Compound	Space group	Case	Theory	Remark	Computed E$_{g}$^dir [eV]	experiment
Bi₂SSeTe	No. 160	nanosheet, 2 layers	HSE06@PBE	-	0.855	-
wurtzite CdTe	P63mc	(10-10) surface, 16.2 Å film	PW91	-	1.041	CdTe (wurtzite, P63mc): band gap 1.53 eV (nanostructure, micro-photoluminescence)
LuYLa$_{2}$O$_{6}$	Cm, No. 8	-	PBE0@PBE	-	6.713	-
CdNa$_{2}$Cl$_{4}$(010)	Pbam, No. 55	d$_{slab}$ = 11.8 Å	HSE06@PBE	-	5.345	-
alpha-Bi$_{2}$O$_{3}$	P2$_{1}$/c, No. 14	-	HSE06@PBE	-	3.544	Bi2O3 (β, tetragonal, P-421c): band gap 2.58 eV
alumotantite (TaAlO$_{4}$)	-	-	HSE06@PBE	-	5.348	-
4H-Ge	P63/mmc	(0001) surface, 13.4 Å film, hydrogen-capped	HSEsol	-	0.726	-
CuPt-ordered GaAlAs$_{2}$(11$\bar{2}$0)	R3m, No. 160	d$_{slab}$ = 10.2 Å	WC	-	1.067	-
Ag2CO3	P21/m	(001) surface, 9.8 Å film	HSE06@PBE	-	2.617	-
tetragonal HfO$_{2}$(100)	-	d$_{slab}$ = 19.7 Å	PBEsol	-	3.862	bulk HfO2 (phase not stated): smallest direct gap 5.9 eV
Ti$_{2}$CaSrO$_{6}$(100)	I$\bar{4}$2m, No. 121	d$_{slab}$ = 10.9 Å	r2SCAN	-	2.974	-
PtK$_{2}$C$_{2}$(11$\bar{2}$0)	P$\bar{3}$m1, No. 164	d$_{slab}$ = 7.8 Å	PBE	-	0.384	-
wurtzite CuCl	P63mc	-	HSEsol	-	2.252	CuCl (F-43m): band gap 3.3 eV
rock salt PbS(110)	-	d$_{slab}$ = 4.2 Å	LDA	-	1.819	bulk PbS (rocksalt, Fm-3m): smallest direct gap 0.41 eV (300 K)
Ga$_{2}$Cs$_{2}$Br$_{3}$Cl$_{3}$	Fmm2, No. 42	-	PBEsol	-	1.541	-
MgCaO$_{4}$(001)	P2$_{1}$/c, No. 14	d$_{slab}$ = 7.7 Å	LDA	-	3.096	-
ZnMgO$_{2}$(100)	Pmn2$_{1}$, No. 31	d$_{slab}$ = 6.5 Å	HSE06@PBE	-	3.996	ZnMgO2 (alloy, P63mc): band gap 4.5 eV (film)
ZnMgCl$_{4}$	P2/m, No. 10	atomically thin sheet, 2L	GLLB-SC	-	7.163	-
AlCl₃	C2/m	2D sheet, 4 layers	LDA	-	5.284	-
4H-SnS2	P63mc	sheet, 4 layers	PBE+D3(BJ)	-	1.550	bulk SnS2 (CdI2 type, P-3m1): smallest direct gap 2.88 eV (single crystal, forbidden direct transitions, optical absorption)
YOCl(101)	P4/nmm, No. 129	d$_{slab}$ = 6.6 Å	HSE06@PBE	-	5.928	-
SnHfS$_{4}$(010)	Pc, No. 7	d$_{slab}$ = 12.6 Å	PBEsol	-	0.837	-
B2NP	R3m	(11-20) surface, 5.8 Å film	HSE06	-	2.073	-
Mo$_{6}$Li$_{2}$P$_{3}$Cl$_{3}$	Pm, No. 6	-	LDA	doubtful: the gap is so narrow that the bands may be crossed or inverted	0.213	-
GaN	-	(110) slab, approximately 11 Å thick, with Al on the outermost Ga sites	PBE0@PBE	-	3.758	-
TeSe(100)	C2, No. 5	d$_{slab}$ = 22.3 Å	HSE06@PBE	-	0.855	bulk Se0.5Te0.5 (alloy, P3121): optical gap 0.75 eV (approximate, nominal composition, optical absorption)
BiSbSe3	Cc	(010) surface, 7.5 Å film	PBEsol	-	1.175	-
alpha-Ga$_{2}$O$_{3}$	-	-	PBE0@PBE	-	5.325	smallest direct gap 5.3 eV (α (corundum))
MgCd2Te3	P3m1	(11-20) surface, 4.6 Å film	HSE06	-	2.976	-
Ga$_{2}$NP(11$\bar{2}$0)	R3m, No. 160	d$_{slab}$ = 7.0 Å	MS2	-	1.319	-
Pb$_{2}$SSe(11$\bar{2}$0)	R$\bar{3}$m, No. 166	d$_{slab}$ = 8.6 Å	PBE	-	1.360	bulk PbS0.5Se0.5 (alloy, Fm-3m): band gap 0.33 eV (300 K)
Zr$_{2}$MgO$_{5}$(001)	Cmcm, No. 63	d$_{slab}$ = 5.2 Å	HSE06@PBE	-	5.342	-